Simulation summary

Hg6Si2O7 (space group C2/m) by GGA-PBEsol -> atomic volume 17 Å3/atom [measured: volume = 16.74 Å³/atom (diffraction)]
NbAlMg2O6 (space group R3), R3 order with 23% unlike pairs by PET-OMat-S (machine-learned potential) -> E − E(R3 order, 46% unlike pairs) 20.20 meV per atom
cubic rhenium(VI) oxide, +0.5% biaxial strain in the (110) plane by TPSS -> atomic volume 14 Å3/atom [measured: unstrained ReO3 (Pm-3m): volume = 13.02 Å³/atom (diffraction)]
SbScSeTe2, atomically thin sheet by r2SCAN meta-GGA (remark: doubtful) -> ionisation energy 4.5 eV
Al2YN3 (space group P3m1) by GGA-PBEsol -> static ε_r 12
MnSmB4 (space group Pbam) by GGA-PBE -> enthalpy of formation -0.6 eV/atom
SnGa2CdO6 (space group P-6m2) by PBEsol+D3(BJ) -> density of states N(E) averaged over approximately E_F ± 0.2 eV 0.100 states/eV per atom
In2AlAs2Sb (space group Imm2), +2.4% biaxial strain in the (010) plane, other dimensions held by HSE06 hybrid DFT -> theoretical direct gap E_g,dir 0.599 eV